Calculated properties

Crystal	Symmetry	System	observed	Functional	Result
beta-tin Si	#141	uniaxial strain ε = +1.2% along [110]	-	DFT-PBEsol	lowest zone-center optical phonon frequency (negative if imaginary) 123.5 cm⁻¹
Cd3MgZn2O6	P31m	-0.5% uniaxial strain along [11-20]	-	DFT (r2SCAN)	lowest zone-center optical phonon frequency (negative if imaginary) 70.93 cm⁻¹
ordered Hf₀.₂₅Zr₀.₅Ti₀.₂₅O₂	#21	uniaxial strain ε = -0.8% along [001]	-	DFT-PBEsol	lowest zone-center optical phonon frequency (negative if imaginary) 89.50 cm⁻¹
Pd₃Au₃Al₂	#166	-	-	MACE-MPA-0 (machine-learned potential)	lowest zone-center optical phonon frequency (negative if imaginary) 54.10 cm⁻¹
TiNbRu₄Al₂	#166	-	-	PET-OMat-S (machine-learned potential)	lowest zone-center optical phonon frequency (negative if imaginary) 129.2 cm⁻¹
GaTaO₄	#5	-	-	MACE-MPA-0 (machine-learned potential)	lowest zone-center optical phonon frequency (negative if imaginary) 40.54 cm⁻¹
IrInBi	F-43m	-	-	DFT (LDA)	lowest zone-center optical phonon frequency (negative if imaginary) 124.8 cm⁻¹
YSc₂Al₃N₆	#38	-	-	PET-OMAD-S+D3(BJ) (machine-learned potential)	lowest zone-center optical phonon frequency (negative if imaginary) -189.8 cm⁻¹
MoS₂	-	sheet, ε_biax = +2.4% in plane	-	REBO (force field)	lowest zone-center optical phonon frequency (negative if imaginary) 280.4 cm⁻¹
LaHfNO2	Pmma	-	-	DFT-PBEsol	lowest zone-center optical phonon frequency (negative if imaginary) -230.1 cm⁻¹
HfSTe	-	sheet, +0.75% biaxial strain in its plane	-	PET-MAD-S 1.6+D3(BJ) (machine-learned potential)	lowest zone-center optical phonon frequency (negative if imaginary) 68.90 cm⁻¹
LaB6	Pm-3m	-	-	DFT-PBE	lowest zone-center optical phonon frequency (negative if imaginary) 181.5 cm⁻¹
ordered Sn₀.₅Ge₀.₂₅Si₀.₂₅O₂	#65	-	-	DFT-PBE	lowest zone-center optical phonon frequency (negative if imaginary) 121.7 cm⁻¹
ordered Hf₀.₅Zr₀.₅Se₂	#119	uniaxial strain ε = +1.5% along [001]	-	PET-OMat-S+D3(BJ) (machine-learned potential)	lowest zone-center optical phonon frequency (negative if imaginary) 39.49 cm⁻¹
c-BN	-	+2% isotropic strain within the (001) plane	unstrained BN (cubic, F-43m): refractive index 2.097 (at 712.5 nm, 300 K); unstrained BN (hexagonal layered (hBN), P63/mmc): size of the birefringence 0.9 (single crystal, at 250 nm, optically negative, imaging spectroscopic ellipsometry); unstrained BN (zincblende, F-43m): electronic permittivity 4.5	DFT-PBE	lowest zone-center optical phonon frequency (negative if imaginary) 982.0 cm⁻¹; mean high-frequency relative permittivity 4.653; direction-averaged n(0) 2.157; optical anisotropy Δn (n_e − n_o) -0.033
BaIn₂	#129	-	-	DFT-PBEsol	lowest zone-center optical phonon frequency (negative if imaginary) 54.42 cm⁻¹